PBEsol gives CuNb13O33 in C2/m (+1.5% biaxial strain in the (100) plane) a volume of 14.3 Å³/atom. Experimentally, unstrained CuNb13O33 (C2/m) has a volume of 14.04 Å³/atom (294 K, diffraction).

DD-PBE0 predicts that YLuC$_{3}$N$_{6}$ in Cm (on the lattice of YScC3N6) has a calculated band gap of 4.01 eV.

LDA gives FeRh2Se4 in P-1 (remark: doubtful: it includes the strain energy of another functional's geometry) an energy of formation of -0.30 eV/atom.

mBJ predicts that ordered In$_{0.5}$Al$_{0.5}$Sb in R3m (-1% biaxial strain in the (0001) plane) has a mean electron mass of 0.08 m_e.